PdPtTe2 in P-6m2, 2 + 2 superlattice by rev-vdW-DF2 => theoretical band gap 0.00 eV
Fe4Co2MnNi in Pmmm, 1 + 1 superlattice by DFT-LDA (remark: doubtful) => enthalpy of formation -0.02 eV/atom
YLuTa2S8 in P2/m, 1 + 1 superlattice by HSE06+D3 => average distance from Y to its 6 nearest neighbors 2.677 Å, average distance from Lu to its 6 nearest neighbors 2.653 Å
GaInSe2, nanosheet, two layers, turned 180°, Se over a hollow by DFT-LDA (remark: doubtful) => electron affinity 4.47 eV
Zn2Fe8TiHf in P-4m2, no. 115, 2 + 2 superlattice by r2SCAN meta-GGA (remark: doubtful: differences from other cells or methods may come from unequal k-meshes, smearings or other settings) => net magnetization 1.12 μB/atom
CuIrTi2Zr2 in Pmm2, no. 25, 2 + 2 superlattice by MACE-MPA-0 (machine-learned potential) => volume per atom 17.6 Å^3/atom
Ga2Ag3Cu3Ca4 in R-3m, no. 166, 2 + 2 superlattice by PET-OMat-S (machine-learned potential) => enthalpy of formation -0.28 eV/atom
NiCoW8 in P4/m, no. 83, 1 + 1 superlattice by optPBE-vdW => DOS near E_F (about ±0.4 eV) 0.947 states/eV per atom, spin polarisation near the Fermi level -6.09 %, largest on-site spin moment 1.175 μ_B
LuScMn2Ru2Si2Ge2 in C222, 1 + 1 superlattice by GGA-PBEsol => enthalpy of formation -0.62 eV/atom
hexagonal GaP by GGA-PBEsol => volume per atom 20.1 Å^3/atom; vs measured: GaP (F-43m): volume 20.24 Å³/atom (diffraction)
AgAu in Pmma, 1 + 1 superlattice by r²SCAN-L => volume per atom 17.9 Å^3/atom
SnPbMg2Se2Te2 in P3m1, 2 + 2 superlattice by GGA-PBEsol => enthalpy of formation -0.62 eV/atom
Co2Pt4WMo in Amm2, no. 38, 1 + 1 superlattice by GGA-PBEsol => DOS near E_F (about ±0.4 eV) 0.964 states/eV per atom, spin polarisation near the Fermi level -16.27 %, largest on-site spin moment 0.557 μ_B
Hf2NiCu3Al2 in P3m1 by GGA-PBEsol => volume per atom 14.7 Å^3/atom
ScTi2Co in P21/m by MACE-MPA-0 (machine-learned potential) => polycrystalline shear modulus in the Voigt-Reuss-Hill approximation 37.18 GPa, Hill-averaged Young's modulus 98.53 GPa, Poisson's ratio (Hill) 0.325, polycrystalline P-wave velocity 5.392 km s⁻¹, polycrystalline shear wave velocity 2.745 km s⁻¹, Debye temperature from elastic wave velocities 357.6 K
SnTiSe2S2 in P2/m, no. 10, 2 + 2 superlattice by r²SCAN+D3(BJ) => volume per atom 22.8 Å^3/atom